Computed values

[r2SCAN+rVV10] gupeiite (Fe3Si), -3.6% uniaxial strain along [110], other dimensions held: density of states within about 0.2 eV of the Fermi level = 0.686 states/eV per atom, mean Fermi velocity = 4.096 10⁵ m/s, spin polarisation near the Fermi level = -32.45 %, largest spin moment on one atom = 2.630 μB, uniaxial stress, positive in tension = -13.37 GPa; vs lab value: unstrained Fe3Si (DO3 ordered, Fm-3m): ordered moment = 1.35 μB (for Fe, polarized neutron diffraction)